Li2CrO4 (space group Fd-3m, No. 227) was studied in HSE06, where its calculated electronic band gap equals 3.63 eV.

MgPd(CN)2 (space group R-3m, No. 166) was studied in HSE06, where its calculated electronic band gap equals 0.00 eV.

Within r2SCAN+U, Li3Ti3Cl14 (space group P1, No. 1) is found to have a calculated electronic band gap of 1.41 eV.

When Li2O (Fm-3m) is measured, the optical gap is 6.6 eV (optical absorption). Within HSE06, Li2O (space group P63mc, No. 186) is found to have a calculated electronic band gap of 6.82 eV.

Measurements on PbBi2Se4 (R-3m) find a band gap of 0.32 eV. PbBi2Se4 (space group R-3m, No. 166) was studied in r²SCAN, where its calculated electronic band gap equals 0.93 eV.

Measurements on Hg3S2Cl2 (I213) find an optical gap of 3.2 eV. Hg3S2Cl2 (space group F222) was studied in HSE06, where its calculated electronic band gap equals 3.38 eV.

Within an optimally tuned hybrid with spin-orbit coupling, (H3O)2Sr(SO4)2 (space group R-3, No. 148) is found to have a calculated electronic band gap of 10.36 eV.

TiFeCoGa (space group F-43m, No. 216) was studied in HSE06, where its calculated electronic band gap equals 1.04 eV.

Within r²SCAN, NaMn2O3 (space group Immm, No. 71) is found to have a calculated electronic band gap of 0.00 eV.

K4CdZnS4 (space group I222, No. 23) was studied in HSE06, where its calculated electronic band gap equals 3.53 eV.

AgCeNSe (space group P4/nmm, No. 129) was studied in r²SCAN, where its calculated electronic band gap equals 0.82 eV.

Within r2SCAN+U, Ba2YNiO6 (space group Fm-3m, No. 225) is found to have a calculated electronic band gap of 0.00 eV.

Within r²SCAN, MnGeF8 (space group Imm2, No. 44) is found to have a calculated electronic band gap of 2.18 eV.

GaH2Br5 (space group P1, No. 1) was studied in DD-r2SCANH with spin-orbit coupling, where its calculated electronic band gap equals 6.07 eV.

Experiment gives CsAu (CsCl type, Pm-3m) an optical gap of 2.6 eV (298 K). Within HSE06, CsAu (space group Pnma, No. 62) is found to have a calculated electronic band gap of 0.85 eV.

Pb2ScTaO6 (space group R3) was studied in PBE, where its calculated electronic band gap equals 3.02 eV.

Cs2HfF6 (space group P-3m1, No. 164) was studied in HSEsol, where its calculated electronic band gap equals 9.53 eV.

Within HSE06, BaLuCuSe3 (space group Cmcm) is found to have a calculated electronic band gap of 1.78 eV.

KBeBi (space group P63/mmc, No. 194) was studied in HSE06, where its calculated electronic band gap equals 1.25 eV.

Within HSE06, Pb2Bi2Te4S (space group P-3m1, No. 164) is found to have a calculated electronic band gap of 0.96 eV.

Within HSE06, Sn2Mo3O8 (space group Cm, No. 8) is found to have a calculated electronic band gap of 2.00 eV.

KCaP (space group P-6m2) was studied in HSEsol, where its calculated electronic band gap equals 0.81 eV.

Within HSE06, vacancy-ordered double perovskite K2SnBr6 (space group Fm-3m, No. 225) is found to have a calculated electronic band gap of 1.98 eV.

Within r²SCAN, Fe3Ir2 (space group P4/m) is found to have a calculated electronic band gap of 0.00 eV.